Computed values

## β-MgMoO4 [C2/m], Te substituting for Mg (site 2 of 2), 1 in 8
HSE06 results
calculated widest DOS gap near the Fermi level EF: 3.118 eV
calculated gap between the highest occupied and lowest unoccupied levels: 1.272 eV
measured: MgMoO4 (C2/m): optical gap = 4.97 eV (the energy at which the edge's Urbach tails converge, from 100 to 500 K, by optical absorption, on a single crystal)

## tetragonal Nb1 Ti2 Zn1 [I4/mmm]
r2SCAN+SOC results
E_form: -0.09 eV/atom